Simulation summary

| compound | space group | case | functional | formation energy per atom [eV per atom] | experiment |
|---|---|---|---|---|---|
| PdSe$_2$I$_6$ | P$\bar{1}$, triclinic | - | r²SCAN+rVV10 | -0.07 | - |
| Ag$_2$EuSiSe$_4$ | I222, orthorhombic | - | r²SCAN+rVV10 | -0.84 | - |
| KAlSi$_2$S$_6$ | P1, triclinic | - | r²SCAN+rVV10 | -1.10 | - |
| Cs$_{14}$Cu$_{11}$O$_{13}$ | C2, monoclinic | - | DFT-r2SCAN | -1.06 | - |
| CaSb$_2$O$_4$ | R$\bar{3}$m, rhombohedral | - | r²SCAN+rVV10 | -1.89 | - |
| AgNiF6 | P-1 | - | r²SCAN+U | -1.48 | - |
| BaPbF4 | P4/mmm | - | DFT-r2SCAN | -3.36 | - |
| barium indium tantalate | Fm$\bar{3}$m, cubic | - | DFT-HSE06 | -2.77 | - |
| CsKMnFe$_4$O$_9$ | Cmcm, orthorhombic | - | r²SCANh | -1.86 | - |
| NbCoB$_2$ | Pnma, orthorhombic | NM calculation | DFT-r2SCAN | -0.60 | - |
| NaAlH4 | Cmcm | - | DFT-PBE | -0.13 | NaAlH4 (I41/a): formation enthalpy -113 kJ/mol |
| CuCoF$_6$ | P2/c, monoclinic | - | r²SCAN+U | -1.90 | - |